DFT results

formula; method; average volume per atom [Å^3/atom]; measured
arsenopyrite (FeAsS); PET-OMat-S (machine-learned potential); 14.5; volume 14.62 Å³/atom (diffraction)